Simulation summary

With HSE, we obtain for CdAl2Se4 [Fd-3m] (on the lattice of CdCr2Se4) a calculated band gap of 2.43 eV. Experimentally, unstrained CdAl2Se4 (I-4) has a band gap of 3.07 eV (single crystal, 85 K, transmittance and reflectance).